DFT results

At the GGA-PBEsol level, an atomically thin sheet of HfSe4Sn shows a ΔE_f of -0.77 eV per atom.

According to SevenNet-0 (machine-learned potential), C2HfSi in Cm has a B_0 of 185 GPa.

According to rigid-ion Morse (force field), BaO6SrZr2 in P4/mmm (uniaxial strain ∥ [100]: +1.6%) has a cell volume per atom of 14.7 Å³/atom.

According to PBE0, NiRb2Te2 in Immm has a calculated direct gap E_g,dir of 2.833 eV.

At the LAK level, Bi2FeLaO6 in R3 (at a pressure of 20 GPa) shows a largest local magnetic moment (spin contribution) of 4.087 μ_B.

According to GGA-PBE, BaCaO2 in P4/mmm (cell parameters taken from BaSrO2) has a mean nearest-neighbour (NN) spacing of 2.714 Å and a ⟨d_NN⟩ (Ca site, 6-fold coordination) of 2.717 Å.

At the GGA-PBE level, silver(I) carbonate (Ag2CO3) in C2/m shows a cell volume per atom of 14.0 Å³/atom. Measurements on Ag2CO3 (P21/m) find a volume of 12.57 Å³/atom (diffraction).

At the LDA (VWN) level, κ-AlCFe3 in Pm-3m (uniaxial strain ∥ [001]: +1.5%) shows an electronic density of states near the Fermi level (within about 0.2 eV) of 1.192 states/eV per atom, a spin polarization near the Fermi level of -42.38 % and a largest local magnetic moment (spin contribution) of 0.535 μ_B.

According to PBE+D3(BJ), Cu2FN in P-4m2 has a cell volume per atom of 11.8 Å³/atom.

At the r²SCAN level, CoF6MgNa in C2 shows a total magnetic moment per atom of 0.15 Bohr magnetons per atom.

At the r²SCAN+D3(BJ) level, AsSI in Pnma (+2% biaxial strain in the (001) plane) shows an a-axis lattice constant of 8.677 Å, a b of 3.936 Å, a c-axis lattice parameter of 9.905 Å, a theoretical density of 4.592 g/cm³, a mean nearest-neighbour (NN) spacing of 2.482 Å and a shortest center-to-vertex distance in the As coordination polyhedron of 2.256 Å.

According to r²SCAN, silicon carbide (SiC) in P3m1 (remark: doubtful: it includes the strain energy of another functional's geometry) has a structural energy difference relative to the P63mc form of 0.93 meV/atom.